First-principles data

compound  symmetry  case  experiment  theory  remark  result
CsCl-type ruthenium monosilicide  -  uniaxial [110] strain of -2%  -  PBE  without LO-TO splitting  maximum zone-center phonon frequency (no LO-TO splitting) 264 cm⁻¹
Fe2PtNi  Pmmm  -  -  SevenNet-l3i5 (machine-learned potential)  doubtful: it relaxed to a cell whose proportions differ from the given one's by over 8%  K0 169 GPa
ordered Hf0.6Zr0.4N  C2/m, #12  uniaxial [100] strain of -3%  -  PET-MAD-S 1.6 (machine-learned potential)  -  volume per atom 11.7 Å^3/atom
AuK2SbCl6  Fm-3m, #225  -  -  PBEsol  -  volume per atom 28.8 Å^3/atom
Hf2WNbO8  Immm, #71  -  -  PBE  -  DOS within ~0.4 eV of EF 0.520 states/eV per atom
CoLiOSe  R3m, #160  under an applied pressure of 4.5 GPa  -  PET-OMat-S (machine-learned potential)  without LO-TO splitting  maximum zone-center phonon frequency (no LO-TO splitting) 417 cm⁻¹
PbSi  I-4m2, #119  -  -  PBE  -  cell length a 5.599 Å; length of lattice vector c 3.148 Å; density 7.918 g/cm³; mean nearest-neighbour (NN) spacing 2.908 Å; shortest interatomic distance involving Pb 2.908 Å
MgCdZnO3  P3m1  +1.5% uniaxial strain along [1-100], other dimensions held  -  PBE0  -  calculated minimum vertical band gap 3.150 eV
AlWN2  P3m1, #156  -  -  PBE  without LO-TO splitting  maximum zone-center phonon frequency (no LO-TO splitting) 754 cm⁻¹
Pb4S2TeSe  Pm, #6  -  -  rVV10  doubtful  mh* (harmonic average over directions) 0.400 mₑ
SnGeSeS3  P1, #1  uniaxial ε_[001] = -1.5%, ε⊥ = 0  -  r2SCANh  -  calculated minimum vertical band gap 2.769 eV
silicon(IV) oxide (SiO2)  P4_12_12, #92  under an applied pressure of 4 GPa  SiO2 (P42/mnm) at ambient pressure: optical gap = 8.75 eV (single crystal, 290 K, optical absorption threshold)  PBE0@PBE  -  calculated minimum vertical band gap 8.632 eV
tetragonal dimolybdenum boride  I4/mcm, #140  +1% equibiaxial strain in (001)  -  r2SCAN  -  out-of-plane strain ε⊥ for the (001) orientation -0.827 %
ScP2S4Cl  P4/mmm, #123  -  -  LDA  -  calculated band gap Eg 0.00 eV
4H-Ge  P63/mmc  -  Ge (diamond, Fd-3m): highest zone-centre phonon = 300.7 cm⁻¹ (single crystal, 298 K, Raman scattering)  PET-OMat-S (machine-learned potential)  without LO-TO splitting  maximum zone-center phonon frequency (no LO-TO splitting) 277 cm⁻¹
ordered In0.5Ga0.5N  P3m1, #156  under an applied pressure of 2 GPa  -  r2SCAN  -  volume per atom 13.3 Å^3/atom
SbSe  P6_3/mmc, #194  -  -  PBE+rVV10L  -  volume per atom 25.5 Å^3/atom
CrVSe2  C2/m, #12  -1% equibiaxial strain in (001)  -  PBEsol  -  DOS within ~0.4 eV of EF 0.656 states/eV per atom; largest single-site spin moment (m_max) 3.667 μB
NbVBa2O6  P4/mmm, #123  uniaxial [001] strain of +1.5%  -  PBEsol  -  avg. transverse strain εT -0.315 %
GeBiInS4  I-4m2, #119  under an applied pressure of 2 GPa  -  PBEsol  -  DOS within ~0.2 eV of EF 0.087 states/eV per atom
MnKI3  P6_3/mmc, #194  -  -  PW91+U  -  net spin moment 0.00 Bohr magnetons per atom
CoNiTi2O6  R3  +2.4% uniaxial strain along [0001]  -  HSE03  not the ground state  calculated band gap Eg 3.30 eV
PdPtAsI  P3m1  -  -  PBE  -  cell length a 3.880 Å; density 9.594 g/cm³; mean nearest-neighbour (NN) spacing 2.700 Å
NbTiO4  Pmma, #51  uniaxial ε_[010] = -2.25%, ε⊥ = 0  -  r2SCAN  -  mean nearest-neighbour (NN) spacing 1.881 Å; shortest Nb–neighbor distance in the first coordination shell 1.834 Å; longest Nb–neighbour distance in the first coordination sphere 2.060 Å